1. PbCl4 (C2/c), at 4.5 GPa: mBJ computed direct band gap 2.174 eV
2. tetragonal TaNb$_{2}$Mo$_{5}$ (I4/mmm, #139): rev-vdW-DF2 DOS within ~0.2 eV of E$_{F}$ 0.538 states/eV per atom
3. monoclinic Sr$_{2}$WO$_{5}$ (C2/c, #15), (001) in-plane biaxial strain of -1.2%: PBEsol computed energy band gap 2.4 eV [lab value: unstrained Sr2WO5 (Pna21): band gap 4.0 eV (powder, UV-vis diffuse reflectance)]
4. hexagonal SrRhSb (P6$_{3}$/mmc, #194): PBEsol lowest zone-centre optic mode frequency (negative when imaginary) 56.63 1/cm
5. BeMn3Se4 (Cm): LDA largest local magnetic moment (spin contribution) 3.860 μB
6. K2NiF4-type Rb2ZnF4 (I4/mmm): HSE06 computed energy band gap 6.7 eV
7. In2SbAsS6 (Pmn21): PBEsol+D3 effective mass of electrons 0.40 m_0
8. rhombohedral SrIrNiZn (R3m, #160): r²SCAN phonon-induced electrical resistivity parallel to the basal plane at 300 K 16.26 micro-ohm cm, phonon contribution to the c-axis resistivity at 300 K 52.60 micro-ohm cm, e-ph coupling constant 0.259, electron mean free path λ (300 K) 10.20 nm